First-principles data

Calculations on rock-salt CsCl with SevenNet-0 (machine-learned potential) yield a volume per atom of 42.8 Å^3/atom. Measurements on it find a volume of 43.24 Å³/atom (diffraction). Calculations on BaPbSn₂O₆ (space group P4/mmm) (under uniaxial strain of +0.8% in the [110] direction) with r²SCAN yield a volume per atom of 13.9 Å^3/atom. With PBE, we obtain for Sn2ScTaO6 (space group Fm-3m) (at 5 GPa) a volume per atom of 13.2 Å^3/atom. With PBEsol, we obtain for HfTaC (space group R3m) a volume per atom of 14.7 Å^3/atom. Calculations on Mo₃Cr₃Pb₂ (space group R32) with PET-OMat-S (machine-learned potential) yield a volume per atom of 16.4 Å^3/atom. With PET-OMat-S (machine-learned potential), we obtain for YbCrMnBi₂ (space group P3m1) ((0001) biaxial strain, ε = +3%) (remark: doubtful: it relaxed to a cell whose proportions differ from the given one's by over 8%) a volume per atom of 26.6 Å^3/atom. Calculations on Ir₅PdGe₂Si (space group Amm2) (at p = 3 GPa) with PET-OMat-S (machine-learned potential) yield a volume per atom of 14.7 Å^3/atom. Calculations on Pt₅Ge₂Si₃ (space group C2/m) with PBEsol yield a volume per atom of 16.1 Å^3/atom. Calculations on Fe11Ni (space group P-6m2) with PBEsol (remark: doubtful) yield a volume per atom of 9.9 Å^3/atom. Calculations on ZrNiH2 (space group Cmmm) with PBE yield a volume per atom of 9.0 Å^3/atom. Calculations on SrCo₂As₂ (space group I4/mmm) with PET-OMat-S (machine-learned potential) yield a volume per atom of 18.3 Å^3/atom. With PBE, we obtain for MnCoPd3Ni3 (space group P4mm) (-2% uniaxial strain along [001]) a volume per atom of 13.0 Å^3/atom.